First-principles data

crystal & space group & case & theory & remark & result & expt. \\
\hline
θ-Al2O3 & C2/m & F substituting for O (site 2 of 3), 8.33% F & PBEsol & - & a-axis lattice constant 12.18 Å; unit-cell parameter b 2.884 Å; unit-cell edge length c 5.690 Å; average distance from the dopant site to its 3 nearest neighbors 1.947 Å; atomic volume change ΔΩ/Ω0 2.684 % & - \\
CaCuP & #194 & - & PBE & doubtful & DOS within ~0.2 eV of EF 0.092 states/eV per atom & - \\
YScAl2O6 & R3 & Ge substituting for Sc, 1 in 4 & LDA & - & net μ_spin per cell 1 μ_B; largest atomic spin magnetic moment 0.145 μ_B & - \\
Cs2Se & Pnma & neutral H interstitial, 24-atom cell & rSCAN & - & net μ_spin per cell 1 μ_B; largest atomic spin magnetic moment 0.203 μ_B & - \\
RuCoNi & #156 & (11-20) surface, film 5.1 angstroms in thickness & vdW-DF-cx & - & electron work function 4.21 eV & - \\
pyrargyrite (silver thioantimonite) & #161 & V_Sb⁰ defect, supercell size: 28 atoms & r2SCAN & - & calculated width of the largest electronic gap close to EF 1.377 eV; calculated energy of the lowest unoccupied state relative to the highest occupied state 0.000 eV & undoped Ag3SbS3 (pyrargite, R3c): optical gap = 1.93 eV (single crystal, 300 K, absorption edge) \\
GaAlAsSb & #156 & (11-20) surface, film 8.4 angstroms in thickness & PBEsol & - & surface energy per unit area 0.49 J m-2 & - \\
ordered Ge0.5Si0.5O2 & #109 & (110) surface, film 8.6 angstroms in thickness & PBE0 & - & calculated energy gap 5.71 eV & - \\
MoSTe & - & free-standing 2D crystal & PBE & doubtful & conduction band minimum below the vacuum level 4.85 eV & - \\
PbMgSeTe & #160 & V_Te⁰ defect, 28-atom supercell, elemental reference states & r2SCAN+rVV10 & doubtful: it includes the strain energy of another functional's geometry & formation enthalpy 2.05 eV & - \\
InGaO3 & #148 & (0001) surface, film 18.6 angstroms in thickness & HSE06@PBE & - & valence band maximum below the vacuum level 7.36 eV & - \\
pyrite-type PtBi2 & Pa-3 & - & PBE & - & formation energy -0.23 eV/atom & - \\
V3Si4As2 & C222 & (001) surface, 6.4 Å film & LDA & - & electron work function 4.70 eV & - \\
Co3Pd & #44 & (100) surface, film 5.1 angstroms in thickness & PBE & - & DOS within ~0.2 eV of EF 1.217 states/eV per atom; degree of spin polarisation around EF -74.17 %; largest atomic spin magnetic moment 1.964 μ_B & - \\
LiBC (lithium borocarbide) & #194 & (11-20) surface, film 5.5 angstroms in thickness & PBE & - & calculated minimum direct band gap 0.811 eV & - \\
V3S4 & P63/m & (0001) surface, 8.0 Å film & r2SCAN & - & average distance from each atom to its closest neighbor 2.270 Å; slab thickness d between the centres of the outermost atoms 7.170 Å; closest atom–atom distance 2.169 Å & - \\
Ta4NbMo3C6 & #6 & - & PBEsol & - & DOS within ~0.4 eV of EF 0.387 states/eV per atom; Ta2Nb2C3–Ta2Mo2C3 mixing energy (R3m endmembers as reference) -44.18 meV/atom & - \\
PbF2 (lead(II) fluoride) & - & film, in (001) orientation,, about 8 Å thick, with cadmium in place of the outermost lead & PBEsol & - & average distance from each atom to its closest neighbor 2.272 Å; z_max − z_min of the atomic positions 5.747 Å; minimum distance d_min from a substitution site to any atom in the rest of the slab 2.151 Å & - \\
Ta2O5 (tantala) & #65 & (010) surface, film 19.5 angstroms in thickness & SevenNet-l3i5 (machine-learned potential) & - & surface energy per unit area 0.65 J m-2 & - \\
double perovskite BYNO & - & (110) surface, film 6.0 angstroms in thickness & r2SCAN & - & surface energy per unit area 1.35 J m-2 & - \\
Al2NP & #156 & Zn_Al defect (3-fold site), 1 in every 18 substituted & MACE-MPA-0 (machine-learned potential) & - & substitution energy E_sub 1.24 eV & - \\
Cd3ZnSeTe3 & #160 & Sb_Te defect (next to 1 Cd and 3 Zn), 1 in every 12 substituted & r2SCAN & doubtful: the moment doesn't fit the electron count, so bands are partly filled on this k-mesh & net μ_spin per cell 0.562 μ_B; largest atomic spin magnetic moment 0.095 μ_B & - \\
rock-salt lutetium monosulfide & #225 & - & PET-OMAD-S (machine-learned potential) & - & mean atomic volume 18.8 A^3/atom & volume = 19.21 Å³/atom (diffraction) \\
rhombohedral bismuth & #166 & (0001) surface, film 7.8 angstroms in thickness & r2SCAN+D4 & - & surface energy per unit area 0.26 J m-2 & Bi (phase not stated): mean surface energy = 0.5 J/m² (513 K) \\
ordered WS1.5Se0.5 & #156 & Sb_Se defect (site 1 of 2), 1 in every 6 substituted & r2SCAN+D3(BJ) & - & calculated width of the largest electronic gap close to EF 0.789 eV; calculated energy of the lowest unoccupied state relative to the highest occupied state 0.000 eV & - \\
B2 RuAl & Pm-3m & (110) surface, 10.6 Å film & PBE & - & average distance from each atom to its closest neighbor 2.588 Å; slab thickness d between the centres of the outermost atoms 8.460 Å; closest atom–atom distance 2.581 Å & - \\
Ru2PtNi & #99 & - & MACE-MPA-0 (machine-learned potential) & - & lowest zone-center optical phonon frequency (negative if imaginary) 92.43 cm⁻¹ & - \\
zinc-blende copper(I) chloride & #216 & (110) surface, film 9.4 angstroms in thickness & r2SCAN+D3(BJ) & - & calculated minimum direct band gap 1.461 eV & bulk CuCl (F-43m): band gap = 3.4 eV \\
ordered W0.5Mo0.5Si2 & #67 & - & PBEsol & - & formation energy -0.53 eV/atom & - \\
WSeS (tungsten sulfoselenide) & #164 & - & PBE+D3(BJ) & - & calculated minimum direct band gap 1.714 eV & WSeS (alloy, P63/mmc): optical gap = 1.77 eV (1 layer, micro-photoluminescence peak) \\
CoB (cobalt monoboride) & #62 & (100) surface, film 10.2 angstroms in thickness & vdW-DF-cx & doubtful: it includes the strain energy of another functional's geometry & surface energy per unit area 3.80 J m-2 & - \\
MoSe2 (molybdenum diselenide) & #194 & Bi_Mo defect, 1-in-8 doping, with -3% equibiaxial strain parallel to (0001) & PBE+D3(BJ) & - & a-axis lattice constant 3.180 Å; unit-cell edge length c 13.18 Å; average distance from the dopant site to its 6 nearest neighbors 2.774 Å; atomic volume change ΔΩ/Ω0 2.368 % & - \\